Calculated properties

GGA-PBE gives In2AlP2As (#156) (biaxially strained by +1.5% in the (0001) plane) a (0001) out-of-plane strain of -0.769 %. GGA-PBEsol predicts that ilmenite NaSbO3 (R-3) (+1% biaxial strain in the (0001) plane, other dimensions held) has an elastic strain energy of 2.137 meV atom⁻¹ and an average in-plane normal stress (+ tensile, − compressive) of 2.904 GPa. WC predicts that YNi2Si2 (I4/mmm) has a density of states within about 0.2 eV of the Fermi energy of 0.610 states/eV per atom. Experiment gives AlN (P63mc) a formation enthalpy of -318 kJ/mol (298 K, Kubaschewski thermochemical tables). LDA gives aluminum nitride (#194) a ΔHf of -1.2 eV/atom. RPBE predicts that CuCrAsI (#160) has a magnetic moment of 0.8 Bohr magnetons per atom. Experimentally, TiSi (Pnma) has a formation enthalpy of -164.6 kJ/mol (298 K). MACE-MPA-0 (machine-learned potential) predicts that titanium monosilicide (#65) (Cmmm starting structure) has a ΔHf of -0.5 eV/atom. MACE-MPA-0 (machine-learned potential) predicts that Fe2Pt (#139) has a ΔHf of -0.1 eV/atom. LDA predicts that InAl2N3 (#156) has a mean atomic volume of 12 Å3/atom. GGA-PBEsol gives Pb2HfSnO6 (#99) (biaxially strained by +1% in the (001) plane) an elastic strain energy of 2.118 meV atom⁻¹ and an average in-plane normal stress (+ tensile, − compressive) of 2.689 GPa. rev-vdW-DF2 gives PbSiSb2 (#160) (under 2 GPa pressure) an a-axis lattice constant of 3.716 angstrom, a unit-cell parameter c of 29.27 angstrom, a crystal density of 6.813 g/cc, a mean distance to the closest neighbouring atom of 2.699 angstrom, a shortest center-to-vertex distance in the Pb coordination polyhedron of 3.130 angstrom and a maximum first-shell Pb–neighbour separation r_max of 3.435 angstrom. LDA predicts that Ge2SbPO (#8) (biaxially strained by -2.25% in the (100) plane) has a mean atomic volume of 20 Å3/atom. PET-OMAD-S (machine-learned potential) gives Ti2PdZn (#123) (biaxially strained by -2% in the (001) plane) a lowest zone-centre optic mode frequency (negative when imaginary) of 127.5 cm-1.